First-principles data

Cu₂STe (space group R3m) | PET-MAD-S 1.6 (machine-learned potential) | VRH shear modulus G 15.28 GPa | Young's modulus E in the Hill approximation 42.87 GPa | stiffness matrix element C11 88.90 GPa | stiffness matrix element C12 62.56 GPa | stiffness matrix element C13 62.18 GPa | stiffness matrix element C33 116.7 GPa
HfVSe₂Te₂ (space group P3̄m1) | r2SCAN+D3(BJ)+SOC | near-Fermi-level density of states (DOS, window half-width ≈ 0.2 eV) 0.568 states/eV per atom | maximum site-projected spin moment 1.666 Bohr magnetons | largest orbital moment magnitude on any atom 0.052 Bohr magnetons
Sc3Al2N5 (space group R-3m), +1% biaxial strain in the (0001) plane | evGW0@r2SCAN | theoretical electronic band gap 1.8 eV
CdInAlSe3Te (space group P1), +3.6% uniaxial strain along [100], other dimensions held | DFT (PBEsol) (remark: doubtful) | average high-frequency dielectric constant 7.679 | static refractive index n(0) averaged over directions 2.771
Ca₂Rh₃Ni (space group R3̄m) | optB88-vdW | near-Fermi-level density of states (DOS, window half-width ≈ 0.2 eV) 0.887 states/eV per atom
CdV₂O₆ (space group C2/m) | DFT (PBEsol) | density ρ 4.110 g/cm³ | mean NN distance 1.767 Å | unit-cell edge length b 3.578 Å | lattice parameter c 7.117 Å | average distance from the Cd site to its 4 nearest neighbors 2.265 Å [observed: density = 4280 kg/m³, or 4.28 g/cm³, a = 9.359, b = 3.568, c = 6.98 Å (crystal structure determination, on the paper's own axes)]
BClBrI (space group P21/m), at 3 GPa | rVV10 | V/N 26 A^3/atom
Sr₂CuZn (space group R3m), [112̄0] axis strained uniaxially by +1.2% | DFT (PBEsol) | frequency of the lowest Γ-point optical mode (negative values denote imaginary frequencies) 67.31 cm⁻¹
Zr₂Ru₃IrSi₃ (space group Amm2) | MACE-MPA-0 (machine-learned potential) | V/N 15 A^3/atom
ZrGeO₄ (space group I4₁/amd), biaxial ε_∥ = -0.5%, (001) plane | rigid-ion Morse (force field) | V/N 12 A^3/atom [observed: unstrained ZrGeO4 (I41/a): volume = 10.41 Å³/atom (diffraction)]
K2TaSBr5 (space group I4mm) | r2SCAN+rVV10 | V/N 30 A^3/atom
CsSrIrH₆ (space group F4̄3m) | DFT (LDA) | theoretical electronic band gap 2.8 eV
Mg₅Pd (space group P4/mmm) | MACE-MPA-0 (machine-learned potential) (remark: without LO-TO splitting) | maximum zone-center phonon frequency (no LO-TO splitting) 250 cm⁻¹
HfZrTiS2Se4 (space group Cm) | HSE06+D3(BJ) (remark: doubtful: it includes the strain energy of another functional's geometry) | ΔE_mix vs. C2/m Hf₂TiS₂Se₄ and C2/m Zr₂TiS₂Se₄ 0.187 meV per atom
CuZnAs (space group P63mc), +0.8% biaxial strain in the (11-20) plane | DFT (PBEsol) | near-Fermi-level density of states (DOS, window half-width ≈ 0.2 eV) 0.106 states/eV per atom | strain energy E_s 0.710 meV per atom | average in-plane stress (σ_xx + σ_yy)/2 (tensile > 0) 0.817 GPa
TeBr3 (space group Cm) | rVV10 | V/N 34 A^3/atom
PbTe2 (space group I4/mcm) | DFT (r2SCAN) | V/N 34 A^3/atom
FePt3B2 (space group Fmm2), on the lattice of FeNi3B2 | HISS | net magnetization 0.4 μB per atom
AgCuScAlS₄ (space group I4̄) | r2SCAN+D3(BJ) | m_e* 1.60 m0
Ti4BN3 (space group Pm-3m) | DFT (LDA) | Poisson's ratio (Hill) 0.222 | polycrystalline longitudinal sound velocity 10.15 km s⁻¹ | polycrystalline transverse sound velocity 6.068 km s⁻¹ | Θ_D (elastic) 945.1 K
FrK₄Br₅ (space group Immm), [010] axis strained uniaxially by +3.6% | HSEsol | theoretical minimum direct band gap 5.125 eV
BaMgIn2 (space group Fm-3m) | r2SCAN+D3(BJ) | V/N 29 A^3/atom
Rb₂AuH₅ (space group I4mm) | DFT (r2SCAN) (remark: without LO-TO splitting) | maximum zone-center phonon frequency (no LO-TO splitting) 2077 cm⁻¹
Cs2Sn2O3 (space group R-3m) | DFT (PBEsol) | formation enthalpy -1.5 eV per atom
Nb2N (space group Pnnm) | hybrid DFT (HSE06) | theoretical electronic band gap 0.0 eV [observed: Nb2N (phase not stated): band gap = 0 eV (a metal, no gap)]
MgZn₂P₂ (space group P3̄m1) | GW (G0W0@HSE06) | theoretical electronic band gap 1.4 eV
BaCuSn (space group P6̄m2) | SevenNet-0 (machine-learned potential) | formation enthalpy -0.4 eV per atom
TaNbC₂ (space group P6̄) | SOGGA | formation enthalpy -0.1 eV per atom
MgHgZn2S4 (space group R3m), +1.2% biaxial strain in the (0001) plane | DFT (PBEsol) | V/N 22 A^3/atom
Cs₂LaBiSe₄ (space group P2/m) | vdW-DF-cx | formation enthalpy -1.5 eV per atom
BiBr₃ (space group C2/m), biaxial ε_∥ = +1%, (001) plane | r2SCAN+rVV10 | distance from bismuth to the furthest atom in its first coordination sphere 2.882 Å | out-of-plane strain ε_⊥ for the (001) orientation -0.579 %
Cu4ZnAl (space group C2/m), +1.5% biaxial strain in the (100) plane | DFT (r2SCAN) (remark: doubtful: it relaxed to a cell whose proportions differ from the given one's by over 8%) | frequency of the lowest Γ-point optical mode (negative values denote imaginary frequencies) 111.7 cm⁻¹